ordered Sn₀.₇₅Ge₀.₂₅O₂ in Cmmm, No. 65 by rigid-ion Morse (force field) -> bulk modulus 229 GPa
CoCu3 in Cmmm by PET-OMat-S (machine-learned potential) -> bulk modulus 154 GPa
rocksalt zirconium nitride in Fm3̄m, No. 225 by SevenNet-0 (machine-learned potential) -> bulk modulus 263 GPa; vs experimental value: bulk modulus = 248 GPa
ordered In₀.₅Al₀.₅BN₂ in P3m1, No. 156 by DFT-PBEsol -> bulk modulus 216 GPa
CsTlIBr in P4/mmm by DFT-PBE -> bulk modulus 11 GPa
open-framework Si (Si24) in Cmcm by SCC-DFTB (tight binding) -> bulk modulus 85 GPa; vs experimental value: bulk modulus = 91 GPa (powder, synchrotron X-ray diffraction in a diamond anvil cell)
β-Ge3N4 in P63/m by DFT-PBEsol -> bulk modulus 188 GPa; vs experimental value: bulk modulus = 218 GPa (β)
NaCl-type yttrium arsenide by DFT-PBE -> bulk modulus 79 GPa
gold by DFT-PBE -> bulk modulus 130 GPa; vs experimental value: bulk modulus = 166 GPa (fcc)
ordered GeSe₀.₅Te₀.₅ in P4/mmm, No. 123 by MACE-MPA-0 (machine-learned potential) -> bulk modulus 56 GPa; vs experimental value: GeSe0.5Te0.5 (alloy, R3m): bulk modulus = 43 GPa (synchrotron powder XRD in a diamond anvil cell)
AgGaTe2 in I-42d by DFT-PBEsol -> bulk modulus 49 GPa; vs experimental value: bulk modulus = 35.7 GPa (chalcopyrite)
zirconium oxysulfide in P2₁3, No. 198 by DFT-PBEsol -> bulk modulus 144 GPa
In2SeS in R3m by PET-OMAD-S+D3(BJ) (machine-learned potential) -> bulk modulus 35 GPa
FePt₂Ni₅ in P4/mmm, No. 123 by PET-OMat-S (machine-learned potential) -> bulk modulus 131 GPa
ordered ZnS₀.₅Se₀.₅ in P3m1, No. 156 by DFT-PBEsol -> bulk modulus 71 GPa
B2 HfPd by DFT-PBE (remark: doubtful: the cell isn't fully relaxed) -> bulk modulus 152 GPa
MgSnO₂ in I4mm, No. 107 by SevenNet-l3i5+D3(BJ) (machine-learned potential) -> bulk modulus 63 GPa
GeHfN2 in R-3m by DFT-PBE -> bulk modulus 159 GPa
Ge₂NI in Pmn2₁, No. 31 by DFT (LDA) -> bulk modulus 32 GPa
Sc2GeSiO7 in Cm by rigid-ion Morse (force field) -> bulk modulus 161 GPa
ordered ZnPbAs₁.₅P₀.₅ in R3m, No. 160 by PET-MAD-S 1.6 (machine-learned potential) -> bulk modulus 54 GPa
Th₂BiO₂I in P4mm, No. 99 by MACE-MPA-0 (machine-learned potential) -> bulk modulus 54 GPa
fcc lithium by AM05 -> bulk modulus 12 GPa; vs experimental value: Li (phase not stated): bulk modulus = 12 GPa (195 K, cubic, from single-crystal elastic constants)
ordered AlAs₀.₅Sb₀.₅ in P3m1, No. 156 by MACE-MPA-0 (machine-learned potential) -> bulk modulus 62 GPa
ordered Cd₀.₅Hg₀.₅S₀.₅Se₀.₅ in P3m1, No. 156 by Stillinger-Weber (force field) -> bulk modulus 58 GPa
L12 Pt₃Zn in Pm3̄m, No. 221 by DFT (LDA) -> bulk modulus 263 GPa
HfSiC₂ in R3m, No. 160 by PET-OMAD-S (machine-learned potential) -> bulk modulus 166 GPa
L12 Pt3In in Pm-3m by DFT (LDA) -> bulk modulus 245 GPa
Na3Li3Sb2 in P3m1 by PET-MAD-S 1.6 (machine-learned potential) -> bulk modulus 21 GPa
silver by DFT (LDA) -> bulk modulus 139 GPa; vs experimental value: bulk modulus = 103.6 GPa (fcc, 298 K)
iron monoaluminide in Pm3̄m, No. 221 by DFT-PBEsol -> bulk modulus 191 GPa; vs experimental value: bulk modulus = 138 GPa (298 K, isothermal)
NbTa₂Si₆ in C222, No. 21 by MACE-MPA-0 (machine-learned potential) -> bulk modulus 246 GPa